First-principles data

Formula	Space group	System	Functional	Cell volume per atom [A^3/atom]	experimental value
Li6AsP	P-3m1, trigonal	SL with (m, n) = (2, 2)	DFT (PBEsol)	15	-
PtSrGe3	I4mm, tetragonal	pressurized to 5 GPa	vdW-DF-cx	20	-
LaInRb2I6	R3, rhombohedral	pressurized to 1 GPa	mBEEF	49	-
Zn2Hg2Se3Te	Cm, monoclinic	(001) biaxial strain, ε = +2.4%	DFT (r2SCAN)	28	-
silver gallium selenide	P-4m2, tetragonal	-	HISS	25	AgGaSe2 (I-42d): volume = 24.42 Å³/atom (diffraction)
AlB3P2As2	P3m1, trigonal	(0001) biaxial strain, ε = +1%	HSEsol	15	-
Li2PbGeS4	I-42m	-1.2% uniaxial strain along [001]	PET-OMAD-S (machine-learned potential)	20	-
ZnZrMg	P4/nmm, tetragonal	-	N12	19	-
LiCu3	Pm-3m	-	HSEsol	12	-
Cu3Pd2	C2/m, monoclinic	-	EAM (force field)	13	-
In3CuIrTi3	P-6, hexagonal	-	r2SCAN+SOC	18	-
Ga2In5P3As4	R3m, rhombohedral	-	Hartree-Fock	27	-
SnGe3SeTe3	Pm, monoclinic	-	r2SCAN+rVV10	28	-
CuAg	Pm-3m, cubic	-	hybrid DFT (HSE06)	15	-
A15 PtMo3	-	-	DFT (PBEsol)	15	volume = 15.50 Å³/atom (diffraction)
wurtzite-derived Mg2SbN3	Cmc21, orthorhombic	-	AM05	14	-
LuCsO2	P63/mmc, hexagonal	-	MACE-MPA-0 (machine-learned potential)	18	-
In6SbPTe4	C2/m	-	hybrid DFT (HSE06)	28	-
ScInCu2O4	P2/m, monoclinic	-	PET-OMAD-S (machine-learned potential)	13	-
Al3Cu	Pm-3m, cubic	-	DFT (PBEsol)	15	-
BaAl2Zn2	I4/mmm	-	rev-vdW-DF2	23	-
PdSrBaO2Se	I4/mmm, tetragonal	-	hybrid DFT (HSE06)	20	-
Sc3H2FBr3I3	Cm	-	vdW-DF-cx	22	-
γ2′-CdAu	-	-	PBEsol+D3(BJ)	18	volume = 18.27 Å³/atom (diffraction)